Simulation summary

When Al2BeO4 (olivine, Pnma) is measured, the thermal conductivity is 0.23 W/(cm K) (single crystal).
Task: estimate the r2SCAN meta-GGA result for Al<sub>2</sub>BeO<sub>4</sub> (space group Fd-3m) (temperature: 300).
Answer: lattice contribution to the thermal conductivity at room temperature, maximized over direction (Boltzmann equation, r2SCAN functional) 35.00 W/mK, average LTC at room temperature excluding isotope scattering, from r2SCAN Boltzmann transport calculations 35.17 W/mK, four-phonon (4ph) share of scattering among the phonons responsible for heat transport at room temperature from the Peierls–Boltzmann equation in r2SCAN 4.0 %, Λ<sub>50</sub> at room temperature (phonon BTE, r2SCAN) 48.2 nm, r2SCAN-BTE κ<sub>l</sub> ∥ a at room temperature 35.00 W/mK and lattice thermal conductivity along the b axis at room temperature (BTE, r2SCAN) 35.00 W/mK

Task: estimate the r2SCAN+rVV10 result for SnHgCs<sub>2</sub>Te<sub>4</sub> (space group I-42m) (temperature: 300).
Answer: lattice contribution to the thermal conductivity at room temperature, maximized over direction (Boltzmann equation, r2SCAN functional) 0.91 W/mK, average LTC at room temperature excluding isotope scattering, from r2SCAN Boltzmann transport calculations 0.65 W/mK, four-phonon (4ph) share of scattering among the phonons responsible for heat transport at room temperature from the Peierls–Boltzmann equation in r2SCAN 11.0 %, Λ<sub>50</sub> at room temperature (phonon BTE, r2SCAN) 14.3 nm, r2SCAN-BTE κ<sub>l</sub> ∥ a at room temperature 0.51 W/mK and lattice thermal conductivity along the b axis at room temperature (BTE, r2SCAN) 0.51 W/mK

Task: estimate the r2SCAN meta-GGA result for CsInTeO<sub>3</sub>BrCl (space group P2<sub>1</sub>/c) (temperature: 300).
Answer: lattice contribution to the thermal conductivity at room temperature, maximized over direction (Boltzmann equation, r2SCAN functional) 0.92 W/mK, average LTC at room temperature excluding isotope scattering, from r2SCAN Boltzmann transport calculations 0.56 W/mK, four-phonon (4ph) share of scattering among the phonons responsible for heat transport at room temperature from the Peierls–Boltzmann equation in r2SCAN 15.1 %, Λ<sub>50</sub> at room temperature (phonon BTE, r2SCAN) 8.4 nm, r2SCAN-BTE κ<sub>l</sub> ∥ a at room temperature 0.42 W/mK and lattice thermal conductivity along the b axis at room temperature (BTE, r2SCAN) 0.92 W/mK

As measured, YPO4 (I41/amd) has a thermal conductivity of 12.02 W/(m K) (polycrystal, 98% dense, 293 K, from thermal diffusivity and specific heat).
Task: estimate the r2SCAN meta-GGA result for xenotime YPO4 (space group I41/amd) (temperature: 300, grain: 20).
Answer: lattice contribution to the thermal conductivity at room temperature, maximized over direction (Boltzmann equation, r2SCAN functional) 22.51 W/mK, average LTC at room temperature excluding isotope scattering, from r2SCAN Boltzmann transport calculations 17.31 W/mK, four-phonon (4ph) share of scattering among the phonons responsible for heat transport at room temperature from the Peierls–Boltzmann equation in r2SCAN 5.5 %, Λ<sub>50</sub> at room temperature (phonon BTE, r2SCAN) 46.1 nm, r2SCAN-BTE κ<sub>l</sub> ∥ a at room temperature 14.67 W/mK and lattice thermal conductivity along the b axis at room temperature (BTE, r2SCAN) 14.67 W/mK

Q: What does r2SCAN meta-GGA give for ZnGa2GeN4 (space group I-42m) (temperature: 300)?
A: The lattice contribution to the thermal conductivity at room temperature, maximized over direction (Boltzmann equation, r2SCAN functional) is 91.89 W/mK, the average LTC at room temperature excluding isotope scattering, from r2SCAN Boltzmann transport calculations is 98.11 W/mK, the four-phonon (4ph) share of scattering among the phonons responsible for heat transport at room temperature from the Peierls–Boltzmann equation in r2SCAN is 3.3 %, the Λ<sub>50</sub> at room temperature (phonon BTE, r2SCAN) is 355.3 nm, the r2SCAN-BTE κ<sub>l</sub> ∥ a at room temperature is 87.02 W/mK and the lattice thermal conductivity along the b axis at room temperature (BTE, r2SCAN) is 87.02 W/mK.

Q: What does r2SCAN meta-GGA give for CaCuPt2O6 (space group Cmmm) (temperature: 300) (remark: without scattering by spins)?
A: The lattice contribution to the thermal conductivity at room temperature, maximized over direction (Boltzmann equation, r2SCAN functional) is 57.55 W/mK, the average LTC at room temperature excluding isotope scattering, from r2SCAN Boltzmann transport calculations is 39.00 W/mK, the r2SCAN-BTE κ<sub>l</sub> ∥ a at room temperature is 31.87 W/mK, the lattice thermal conductivity along the b axis at room temperature (BTE, r2SCAN) is 25.63 W/mK and the c-axis κ<sub>lat</sub> at room temperature from first-principles Boltzmann transport (r²SCAN) is 57.55 W/mK.

Q: What does r2SCAN meta-GGA give for IrTcSi<sub>3</sub> (space group Pbcn) (temperature: 300)?
A: The lattice contribution to the thermal conductivity at room temperature, maximized over direction (Boltzmann equation, r2SCAN functional) is 4.67 W/mK, the average LTC at room temperature excluding isotope scattering, from r2SCAN Boltzmann transport calculations is 4.01 W/mK, the four-phonon (4ph) share of scattering among the phonons responsible for heat transport at room temperature from the Peierls–Boltzmann equation in r2SCAN is 11.0 %, the Λ<sub>50</sub> at room temperature (phonon BTE, r2SCAN) is 44.9 nm, the r2SCAN-BTE κ<sub>l</sub> ∥ a at room temperature is 3.15 W/mK and the c-axis κ<sub>lat</sub> at room temperature from first-principles Boltzmann transport (r²SCAN) is 4.67 W/mK.

Q: What does r2SCAN meta-GGA give for Sn<sub>3</sub>RhCo<sub>3</sub>Ge<sub>3</sub>Te<sub>6</sub> (space group R3)?
A: The lattice contribution to the thermal conductivity at room temperature, maximized over direction (Boltzmann equation, r2SCAN functional) is 5.28 W/mK.

Q: What does r2SCAN meta-GGA give for zincblende MgSe (temperature: 300)?
A: The lattice contribution to the thermal conductivity at room temperature, maximized over direction (Boltzmann equation, r2SCAN functional) is 26.93 W/mK, the average LTC at room temperature excluding isotope scattering, from r2SCAN Boltzmann transport calculations is 29.90 W/mK, the four-phonon (4ph) share of scattering among the phonons responsible for heat transport at room temperature from the Peierls–Boltzmann equation in r2SCAN is 15.6 %, the Λ<sub>50</sub> at room temperature (phonon BTE, r2SCAN) is 88.6 nm, the r2SCAN-BTE κ<sub>l</sub> ∥ a at room temperature is 26.93 W/mK and the lattice thermal conductivity along the b axis at room temperature (BTE, r2SCAN) is 26.93 W/mK.

Task: estimate the r2SCAN meta-GGA result for ScSbO<sub>4</sub> (space group Cmmm) (temperature: 300).
Answer: lattice contribution to the thermal conductivity at room temperature, maximized over direction (Boltzmann equation, r2SCAN functional) 52.46 W/mK, average LTC at room temperature excluding isotope scattering, from r2SCAN Boltzmann transport calculations 34.60 W/mK, four-phonon (4ph) share of scattering among the phonons responsible for heat transport at room temperature from the Peierls–Boltzmann equation in r2SCAN 3.7 %, Λ<sub>50</sub> at room temperature (phonon BTE, r2SCAN) 66.2 nm, r2SCAN-BTE κ<sub>l</sub> ∥ a at room temperature 20.15 W/mK and lattice thermal conductivity along the b axis at room temperature (BTE, r2SCAN) 30.62 W/mK

Task: estimate the r2SCAN+rVV10 result for ordered Hg<sub>0.75</sub>Zn<sub>0.25</sub>S (space group Pmn2<sub>1</sub>).
Answer: lattice contribution to the thermal conductivity at room temperature, maximized over direction (Boltzmann equation, r2SCAN functional) 0.57 W/mK

Task: estimate the r2SCAN meta-GGA result for Al<sub>6</sub>As<sub>4</sub>O<sub>15</sub> (space group P-1) (temperature: 300).
Answer: lattice contribution to the thermal conductivity at room temperature, maximized over direction (Boltzmann equation, r2SCAN functional) 20.85 W/mK, average LTC at room temperature excluding isotope scattering, from r2SCAN Boltzmann transport calculations 13.64 W/mK, four-phonon (4ph) share of scattering among the phonons responsible for heat transport at room temperature from the Peierls–Boltzmann equation in r2SCAN 4.7 %, Λ<sub>50</sub> at room temperature (phonon BTE, r2SCAN) 118.7 nm, r2SCAN-BTE κ<sub>l</sub> ∥ a at room temperature 20.84 W/mK and lattice thermal conductivity along the b axis at room temperature (BTE, r2SCAN) 15.99 W/mK

Q: What does r2SCAN meta-GGA give for ZrTiRu2Rh2Al2 (space group R3m) (temperature: 300) (remark: without scattering by electrons)?
A: The lattice contribution to the thermal conductivity at room temperature, maximized over direction (Boltzmann equation, r2SCAN functional) is 20.49 W/mK, the average LTC at room temperature excluding isotope scattering, from r2SCAN Boltzmann transport calculations is 21.90 W/mK, the r2SCAN-BTE κ<sub>l</sub> ∥ a at room temperature is 20.49 W/mK, the lattice thermal conductivity along the b axis at room temperature (BTE, r2SCAN) is 20.49 W/mK and the c-axis κ<sub>lat</sub> at room temperature from first-principles Boltzmann transport (r²SCAN) is 20.38 W/mK.

Q: What does r2SCAN+rVV10 give for BaSe<sub>3</sub> (space group P-42<sub>1</sub>m)?
A: The lattice contribution to the thermal conductivity at room temperature, maximized over direction (Boltzmann equation, r2SCAN functional) is 1.35 W/mK.

Q: What does r2SCAN meta-GGA give for SnBe<sub>2</sub>P<sub>2</sub>Se (space group I-4m2) (temperature: 300, grain: 20)?
A: The lattice contribution to the thermal conductivity at room temperature, maximized over direction (Boltzmann equation, r2SCAN functional) is 44.64 W/mK, the average LTC at room temperature excluding isotope scattering, from r2SCAN Boltzmann transport calculations is 41.56 W/mK, the four-phonon (4ph) share of scattering among the phonons responsible for heat transport at room temperature from the Peierls–Boltzmann equation in r2SCAN is 5.2 %, the Λ<sub>50</sub> at room temperature (phonon BTE, r2SCAN) is 153.6 nm, the r2SCAN-BTE κ<sub>l</sub> ∥ a at room temperature is 44.64 W/mK and the lattice thermal conductivity along the b axis at room temperature (BTE, r2SCAN) is 44.64 W/mK.

Q: What does r2SCAN meta-GGA give for UBiBaKO<sub>7</sub> (space group Imma) (temperature: 300)?
A: The lattice contribution to the thermal conductivity at room temperature, maximized over direction (Boltzmann equation, r2SCAN functional) is 2.11 W/mK, the average LTC at room temperature excluding isotope scattering, from r2SCAN Boltzmann transport calculations is 1.88 W/mK, the four-phonon (4ph) share of scattering among the phonons responsible for heat transport at room temperature from the Peierls–Boltzmann equation in r2SCAN is 16.6 %, the Λ<sub>50</sub> at room temperature (phonon BTE, r2SCAN) is 19.2 nm, the r2SCAN-BTE κ<sub>l</sub> ∥ a at room temperature is 1.91 W/mK and the lattice thermal conductivity along the b axis at room temperature (BTE, r2SCAN) is 2.11 W/mK.

Q: What does r2SCAN+rVV10 give for HfTe<sub>2</sub>O<sub>6</sub> (space group P2<sub>1</sub>/c)?
A: The lattice contribution to the thermal conductivity at room temperature, maximized over direction (Boltzmann equation, r2SCAN functional) is 1.99 W/mK.

Task: estimate the r2SCAN+rVV10 result for orthorhombic InAgS<sub>2</sub> (temperature: 300).
Answer: lattice contribution to the thermal conductivity at room temperature, maximized over direction (Boltzmann equation, r2SCAN functional) 0.80 W/mK, average LTC at room temperature excluding isotope scattering, from r2SCAN Boltzmann transport calculations 0.78 W/mK, four-phonon (4ph) share of scattering among the phonons responsible for heat transport at room temperature from the Peierls–Boltzmann equation in r2SCAN 31.5 %, Λ<sub>50</sub> at room temperature (phonon BTE, r2SCAN) 17.4 nm, r2SCAN-BTE κ<sub>l</sub> ∥ a at room temperature 0.74 W/mK and lattice thermal conductivity along the b axis at room temperature (BTE, r2SCAN) 0.78 W/mK

Task: estimate the r2SCAN meta-GGA result for SrGe2As2 (space group P42mc) (temperature: 300).
Answer: lattice contribution to the thermal conductivity at room temperature, maximized over direction (Boltzmann equation, r2SCAN functional) 1.08 W/mK, average LTC at room temperature excluding isotope scattering, from r2SCAN Boltzmann transport calculations 1.07 W/mK, four-phonon (4ph) share of scattering among the phonons responsible for heat transport at room temperature from the Peierls–Boltzmann equation in r2SCAN 13.5 %, Λ<sub>50</sub> at room temperature (phonon BTE, r2SCAN) 25.2 nm, r2SCAN-BTE κ<sub>l</sub> ∥ a at room temperature 1.08 W/mK and lattice thermal conductivity along the b axis at room temperature (BTE, r2SCAN) 1.08 W/mK

Task: estimate the r2SCAN+rVV10 result for AlZnAsTe (space group R3m) (temperature: 300).
Answer: lattice contribution to the thermal conductivity at room temperature, maximized over direction (Boltzmann equation, r2SCAN functional) 24.44 W/mK, average LTC at room temperature excluding isotope scattering, from r2SCAN Boltzmann transport calculations 23.63 W/mK, four-phonon (4ph) share of scattering among the phonons responsible for heat transport at room temperature from the Peierls–Boltzmann equation in r2SCAN 14.4 %, Λ<sub>50</sub> at room temperature (phonon BTE, r2SCAN) 119.3 nm, r2SCAN-BTE κ<sub>l</sub> ∥ a at room temperature 24.44 W/mK and lattice thermal conductivity along the b axis at room temperature (BTE, r2SCAN) 24.44 W/mK

Task: estimate the r2SCAN meta-GGA result for CeLa<sub>2</sub>CaN<sub>4</sub> (space group C2/m) (temperature: 300).
Answer: lattice contribution to the thermal conductivity at room temperature, maximized over direction (Boltzmann equation, r2SCAN functional) 2.93 W/mK, average LTC at room temperature excluding isotope scattering, from r2SCAN Boltzmann transport calculations 2.36 W/mK, four-phonon (4ph) share of scattering among the phonons responsible for heat transport at room temperature from the Peierls–Boltzmann equation in r2SCAN 13.2 %, Λ<sub>50</sub> at room temperature (phonon BTE, r2SCAN) 7.0 nm, r2SCAN-BTE κ<sub>l</sub> ∥ a at room temperature 2.15 W/mK and lattice thermal conductivity along the b axis at room temperature (BTE, r2SCAN) 2.93 W/mK

Experimentally, WS2 (P63/mmc) has a thermal conductivity of 124 W/(m K) (in the basal plane, 295 K).
Task: estimate the r2SCAN+D4 result for 2H-WS<sub>2</sub> (temperature: 300).
Answer: lattice contribution to the thermal conductivity at room temperature, maximized over direction (Boltzmann equation, r2SCAN functional) 200.84 W/mK, average LTC at room temperature excluding isotope scattering, from r2SCAN Boltzmann transport calculations 182.90 W/mK, four-phonon (4ph) share of scattering among the phonons responsible for heat transport at room temperature from the Peierls–Boltzmann equation in r2SCAN 4.4 %, Λ<sub>50</sub> at room temperature (phonon BTE, r2SCAN) 367.2 nm, r2SCAN-BTE κ<sub>l</sub> ∥ a at room temperature 200.84 W/mK and lattice thermal conductivity along the b axis at room temperature (BTE, r2SCAN) 200.84 W/mK

Task: estimate the r2SCAN meta-GGA result for Mg<sub>3</sub>KGeAs (space group P4/nmm) (temperature: 300).
Answer: lattice contribution to the thermal conductivity at room temperature, maximized over direction (Boltzmann equation, r2SCAN functional) 6.09 W/mK, average LTC at room temperature excluding isotope scattering, from r2SCAN Boltzmann transport calculations 4.71 W/mK, four-phonon (4ph) share of scattering among the phonons responsible for heat transport at room temperature from the Peierls–Boltzmann equation in r2SCAN 9.2 %, Λ<sub>50</sub> at room temperature (phonon BTE, r2SCAN) 18.1 nm, r2SCAN-BTE κ<sub>l</sub> ∥ a at room temperature 6.09 W/mK and lattice thermal conductivity along the b axis at room temperature (BTE, r2SCAN) 6.09 W/mK

In the lab, GaAs (F-43m) shows a thermal conductivity of 0.46 W/(cm K), or 46 W/(m K) (300 K).
Task: estimate the r2SCAN+rVV10 result for cubic GaAs (temperature: 300).
Answer: lattice contribution to the thermal conductivity at room temperature, maximized over direction (Boltzmann equation, r2SCAN functional) 45.92 W/mK, average LTC at room temperature excluding isotope scattering, from r2SCAN Boltzmann transport calculations 46.95 W/mK, four-phonon (4ph) share of scattering among the phonons responsible for heat transport at room temperature from the Peierls–Boltzmann equation in r2SCAN 10.4 %, Λ<sub>50</sub> at room temperature (phonon BTE, r2SCAN) 214.2 nm, r2SCAN-BTE κ<sub>l</sub> ∥ a at room temperature 45.92 W/mK and lattice thermal conductivity along the b axis at room temperature (BTE, r2SCAN) 45.92 W/mK

Q: What does r2SCAN+rVV10 give for ThCeBa<sub>2</sub>As<sub>4</sub> (space group Imma) (temperature: 300)?
A: The lattice contribution to the thermal conductivity at room temperature, maximized over direction (Boltzmann equation, r2SCAN functional) is 6.16 W/mK, the average LTC at room temperature excluding isotope scattering, from r2SCAN Boltzmann transport calculations is 5.64 W/mK, the four-phonon (4ph) share of scattering among the phonons responsible for heat transport at room temperature from the Peierls–Boltzmann equation in r2SCAN is 6.8 %, the Λ<sub>50</sub> at room temperature (phonon BTE, r2SCAN) is 39.8 nm, the r2SCAN-BTE κ<sub>l</sub> ∥ a at room temperature is 6.16 W/mK and the lattice thermal conductivity along the b axis at room temperature (BTE, r2SCAN) is 5.42 W/mK.

Q: What does r2SCAN meta-GGA give for Be<sub>3</sub>B<sub>8</sub>O<sub>6</sub>N<sub>6</sub> (space group Pmm2) (temperature: 300)?
A: The lattice contribution to the thermal conductivity at room temperature, maximized over direction (Boltzmann equation, r2SCAN functional) is 53.65 W/mK, the average LTC at room temperature excluding isotope scattering, from r2SCAN Boltzmann transport calculations is 27.69 W/mK, the four-phonon (4ph) share of scattering among the phonons responsible for heat transport at room temperature from the Peierls–Boltzmann equation in r2SCAN is 11.0 %, the Λ<sub>50</sub> at room temperature (phonon BTE, r2SCAN) is 29.4 nm, the r2SCAN-BTE κ<sub>l</sub> ∥ a at room temperature is 53.65 W/mK and the lattice thermal conductivity along the b axis at room temperature (BTE, r2SCAN) is 16.96 W/mK.

Task: estimate the r2SCAN meta-GGA result for VO (space group P6<sub>3</sub>/mmc) (temperature: 300, grain: 2) (remark: without scattering by spins).
Answer: lattice contribution to the thermal conductivity at room temperature, maximized over direction (Boltzmann equation, r2SCAN functional) 62.90 W/mK, average LTC at room temperature excluding isotope scattering, from r2SCAN Boltzmann transport calculations 61.84 W/mK, r2SCAN-BTE κ<sub>l</sub> ∥ a at room temperature 61.26 W/mK, lattice thermal conductivity along the b axis at room temperature (BTE, r2SCAN) 61.26 W/mK and c-axis κ<sub>lat</sub> at room temperature from first-principles Boltzmann transport (r²SCAN) 62.90 W/mK

Q: What does r2SCAN meta-GGA give for Zn4SnP4 (space group P-4m2) (temperature: 300)?
A: The lattice contribution to the thermal conductivity at room temperature, maximized over direction (Boltzmann equation, r2SCAN functional) is 4.47 W/mK, the average LTC at room temperature excluding isotope scattering, from r2SCAN Boltzmann transport calculations is 4.28 W/mK, the four-phonon (4ph) share of scattering among the phonons responsible for heat transport at room temperature from the Peierls–Boltzmann equation in r2SCAN is 10.5 %, the Λ<sub>50</sub> at room temperature (phonon BTE, r2SCAN) is 78.6 nm, the r2SCAN-BTE κ<sub>l</sub> ∥ a at room temperature is 4.47 W/mK and the lattice thermal conductivity along the b axis at room temperature (BTE, r2SCAN) is 4.47 W/mK.

Q: What does r2SCAN meta-GGA give for Be<sub>3</sub>SiAs<sub>2</sub>Se<sub>2</sub> (space group P-4m2)?
A: The lattice contribution to the thermal conductivity at room temperature, maximized over direction (Boltzmann equation, r2SCAN functional) is 90.18 W/mK.

Q: What does r2SCAN+rVV10 give for RbIn5Te8 (space group I-4m2) (temperature: 300)?
A: The lattice contribution to the thermal conductivity at room temperature, maximized over direction (Boltzmann equation, r2SCAN functional) is 0.37 W/mK, the average LTC at room temperature excluding isotope scattering, from r2SCAN Boltzmann transport calculations is 0.30 W/mK, the four-phonon (4ph) share of scattering among the phonons responsible for heat transport at room temperature from the Peierls–Boltzmann equation in r2SCAN is 36.7 %, the Λ<sub>50</sub> at room temperature (phonon BTE, r2SCAN) is 4.2 nm, the r2SCAN-BTE κ<sub>l</sub> ∥ a at room temperature is 0.27 W/mK and the lattice thermal conductivity along the b axis at room temperature (BTE, r2SCAN) is 0.27 W/mK.

Task: estimate the r2SCAN+rVV10 result for CrBS<sub>3</sub> (space group R-3c) (temperature: 300) (remark: without scattering by spins).
Answer: lattice contribution to the thermal conductivity at room temperature, maximized over direction (Boltzmann equation, r2SCAN functional) 18.23 W/mK, average LTC at room temperature excluding isotope scattering, from r2SCAN Boltzmann transport calculations 17.86 W/mK, r2SCAN-BTE κ<sub>l</sub> ∥ a at room temperature 16.96 W/mK, lattice thermal conductivity along the b axis at room temperature (BTE, r2SCAN) 16.96 W/mK and c-axis κ<sub>lat</sub> at room temperature from first-principles Boltzmann transport (r²SCAN) 18.23 W/mK

Q: What does r2SCAN meta-GGA give for Sr<sub>2</sub>BaGe<sub>3</sub>O<sub>9</sub> (space group P-1) (temperature: 300)?
A: The lattice contribution to the thermal conductivity at room temperature, maximized over direction (Boltzmann equation, r2SCAN functional) is 1.86 W/mK, the average LTC at room temperature excluding isotope scattering, from r2SCAN Boltzmann transport calculations is 1.63 W/mK, the four-phonon (4ph) share of scattering among the phonons responsible for heat transport at room temperature from the Peierls–Boltzmann equation in r2SCAN is 10.0 %, the Λ<sub>50</sub> at room temperature (phonon BTE, r2SCAN) is 21.7 nm, the r2SCAN-BTE κ<sub>l</sub> ∥ a at room temperature is 1.59 W/mK and the lattice thermal conductivity along the b axis at room temperature (BTE, r2SCAN) is 1.64 W/mK.